Calculated properties

According to PET-OMAD-S (machine-learned potential), K2PdS2 (Pbam) has a lowest ω_opt(Γ) (< 0 if imaginary) of 45.41 cm^-1.

According to LDA, SbI3 (P-31m) has a volume per atom of 39 A^3/atom. As measured, SbI3 (R-3) has a volume of 42.20 Å³/atom (diffraction).

At the HSE06 level, Rh6Pt (C2/m) shows a ΔEf of 0.0 eV per atom.

At the LDA level, InSnCu2 (P-3m1) (P-3m1 order with 50% unlike pairs) shows a density of states within about 0.4 eV of the Fermi energy of 0.327 states/eV per atom.

At the PBEsol level, ZrTa3C4 (C2/m) (uniaxially strained by -1.6% along [100]) shows a volume per atom of 11 A^3/atom.

According to rVV10, C8O4Te2 (Pnnm) (+3% biaxial strain parallel to (001)) has a calculated direct gap Eg,dir of 0.704 eV.

At the PBEsol level, Rb2FeF5 (P4/mmm) (uniaxially strained by -1.5% along [001]) shows an elastic strain energy of 1.260 meV atom⁻¹ and an axial stress under uniaxial loading (tensile positive) of -1.411 GPa.

At the r²SCAN level, BaCr3O4 (Cmmm) (remark: not the ground state) shows a ρ of 4.660 g/cm^3, a mean nearest-neighbour distance of 2.100 Å, an a-axis length of 5.726 Å, a cell length b of 11.38 Å, a c-axis lattice parameter of 3.907 Å and a mean distance d_avg of the 4 nearest atoms from the Cr site of 2.001 Å.

According to evGW@r2SCAN, Li2Ba2BiSb (Imma) (-2% biaxial strain parallel to (001)) has a calculated band-gap energy of 0.7 eV.

According to PET-OMat-S (machine-learned potential), ZnHgSi2P4 (I-4) has an elastic constant C44 of 61.17 GPa, a ν_VRH of 0.253, a longitudinal sound velocity vl (polycrystalline) of 5.569 km s⁻¹, a shear sound speed (polycrystalline) of 3.201 km s⁻¹ and a Debye characteristic temperature from elastic data of 386.9 K.

According to SCAN+rVV10, HfSTe (R-3m) (at 2 GPa) has a density of states within about 0.2 eV of the Fermi energy of 0.193 states/eV per atom.

At the PBEsol level, Rb2CsNbO4 (I-42m) shows a ΔEf of -2.2 eV per atom.